silver scandium sulfide AgScS2 in I-42d | hybrid DFT (HSE06) | calculated Eg: 2.87 eV
Ti2Pb intermetallic in Cmcm | DFT (r2SCAN) | calculated Eg: 0.00 eV
hafnium manganese phosphide HfMn2P2 in I4/mmm | revTPSS | calculated Eg: 0.00 eV
molybdenum tungsten silicide Mo3W3Si2 in R-3, (2+2) SL | hybrid DFT (HSE06) | calculated Eg: 0.00 eV
Hf3Ti3Te4Se2 in R32, 1 + 1 superlattice | optB88-vdW | calculated Eg: 0.00 eV
silver gold aluminum sulfide AgAuAl2S4 in P3m1, (3+3) SL | hybrid DFT (HSE06) | calculated Eg: 2.06 eV
strontium cadmium bismuth hydride SrCdBiH in P4/nmm | hybrid DFT (HSE06) | calculated Eg: 0.96 eV
MnRuAs4 in P2/m | hybrid DFT (HSE06) | calculated Eg: 0.00 eV
Sr2Sb2O4BrCl in P-1, (2+2) SL | DD-RSH-CAM | calculated Eg: 5.52 eV
body-centered cubic Ta | N12-SX | calculated Eg: 0.00 eV; vs lab value: band gap = 0 eV (a metal, no gap)
chromium tin germanide Cr6SnGe in P-6m2, (1+1) SL | hybrid DFT (HSE06) | calculated Eg: 0.00 eV
barium tin lead oxide Ba2SnPbO6 in P4/mmm, (2+2) SL | DFT (LDA) | calculated Eg: 0.00 eV
NbS2H in R3m | HSE06+D3(BJ) | calculated Eg: 2.20 eV
FeCoNi2 intermetallic in P4/mmm | PBEsol+DMFT | calculated Eg: 0.00 eV
Sn3Pb3SeSTe4 in Pm, (1+1) SL | mBJ | calculated Eg: 0.42 eV
ZnCN2 in R-3m | hybrid DFT (HSE06) | calculated Eg: 3.40 eV; vs lab value: ZnCN2 (I-42d): band gap = 4.32 eV (indirect gap)
scandium tantalum iridium antimonide ScTaIr2Sb2 in Pmn2_1 | hybrid DFT (HSE06) | calculated Eg: 1.33 eV
AgCu intermetallic in Cmmm | hybrid DFT (HSE06) | calculated Eg: 0.00 eV
face-centered tetragonal In | hybrid DFT (HSE06) | calculated Eg: 0.00 eV; vs lab value: band gap = 0 eV (a metal, no gap)
BaCo3Pb2 intermetallic in P6/mmm | DFT (PBEsol) | calculated Eg: 0.00 eV
magnesium yttrium silicide Mg2YSi2 in I4/mmm | hybrid DFT (HSE06) | calculated Eg: 0.00 eV
anti-CdI2-type Ta2C | OFR2 | calculated Eg: 0.00 eV; vs lab value: band gap = 0 eV (a metal, no gap)
AuZn2 intermetallic in Fm-3m | optPBE-vdW | calculated Eg: 0.00 eV
CoAgCu4 in C2/m, 2 + 2 superlattice | hybrid DFT (HSE06) | calculated Eg: 0.00 eV